Compound; Space group; System; measured; Functional; Calculated lowest direct band-gap energy E_dir [eV]
Ge2SiN4; P2_1/m, no. 11; (001)-plane biaxial strain: +2.4%; -; HSE06@PBE; 4.410
NbOBrI; -; two-dimensional (2D) nanosheet; -; rVV10; 0.825
gold(I) bromide; -; two-dimensional (2D) nanosheet; -; PBE; 2.081
BaCaTi2O6; P4mm, no. 99; using the BaSrTi2O6 cell parameters; -; PBE; 2.296
ordered Sn0.5Si0.5O2; R-3m, no. 166; at p = 2 GPa; -; HSE06@PBE; 4.904
SnSSe; C2/m, no. 12; uniaxial strain ε = +0.5% along [010]; -; PBE+D3(BJ); 0.975
ordered Zr0.5Ti0.5O2; Cmmm, no. 65; (100)-plane biaxial strain: -0.8%; unstrained Zr0.5Ti0.5O2 (alloy, Pbcn): band gap 3.65 eV (diffuse reflectance at room temperature); GW (G0W0@PBEsol); 3.792
aluminum nitride; P-6m2, no. 187; -; AlN (F-43m): smallest direct gap 5.93 eV (film, spectroscopic ellipsometry); GW (G0W0@PBE); 2.593